Simulation summary

formula & symmetry & case & observed & method & average volume per atom [A^3/atom] \\
\hline
Ga3AlO6 & R3 & +2.4% uniaxial strain along [1-100] & - & MACE-MPA-0+D3(BJ) (machine-learned potential) & 9.6 \\
Pb3ZnTe4 & R-3m & - & - & PBEsol & 30.5 \\
Sc3YAlN5 & R3m & - & - & PBE & 11.5 \\
CuMnO2 & P4/mmm & at p = 1.5 GPa & CuMnO2 (C2/m) at ambient pressure: volume 11.38 Å³/atom (diffraction) & PBE & 10.4 \\